According to BLYP, hexagonal RuZrC in P6̄2m ((112̄0) plane strained biaxially by -2.4%) has a volume of 13 Å³ per atom.
According to LDA, rhombohedral BiSbTe₃ in R3m has a calculated band gap of 0.0 eV.
According to SevenNet-0 (machine-learned potential), MgBeO2 in P3m1 has a shear modulus (Hill average) of 49.91 GPa, a Young's modulus (Hill average) of 133.4 GPa, an elastic constant C11 of 195.6 GPa, an elastic constant C12 of 109.1 GPa, an elastic constant C13 of 83.98 GPa and an elastic constant C33 of 289.5 GPa.
At the PET-OMat-S (machine-learned potential) level, TaMoC2 in R-3m (+3.6% biaxial strain in the (10-10) plane) shows an energy relative to the unstrained cell of 45.54 meV/atom and a mean in-plane stress, positive in tension of 17.84 GPa.
According to PBEsol, cubic TaZrC₂ in Fd3̄m has a density of 10.47 g/cm³, a mean distance to the nearest neighbour of 2.254 Å and a lattice constant a of 9.091 Å.
According to PBE, CdZrO2Se in P4/mmm has a density of states within about 0.2 eV of the Fermi level of 0.226 states/eV per atom.
At the PBEsol level, tetragonal PdAg₂H₂ in I4/mmm shows a resistivity times mean free path, ρλ (along c) of 33.09 10⁻¹⁶ Ω m².
According to PBE, ferroselite (iron diselenide) (remark: doubtful) has a volume of 17 Å³ per atom. In the lab, FeSe2 (Pnnm) shows a volume of 16.48 Å³/atom (50 K, diffraction).
According to PET-OMat-S (machine-learned potential), hexagonal Ge₃Si₃N₈ in P6̄ ((112̄0) plane strained biaxially by +2.4%) has an energy relative to the unstrained cell of 15.74 meV/atom and a mean in-plane stress, positive in tension of 8.744 GPa.
At the PBE level, orthorhombic WTi in Cmmm (remark: without LO-TO splitting) shows a highest zone-center phonon of 230 cm⁻¹.
At the HSE06@PBE level, rhombohedral PbCs₄Cl₆ in R3̄c shows a calculated smallest direct gap of 5.288 eV. As measured, it has an optical gap of 4.37 eV (optical absorption).
At the PET-OMat-S (machine-learned potential) level, monoclinic GeSi₂O₆ in C2 (uniaxially strained by +2.4% along [100], zero transverse strain) shows an energy relative to the unstrained cell of 1.895 meV/atom and a uniaxial stress, positive in tension of 1.858 GPa.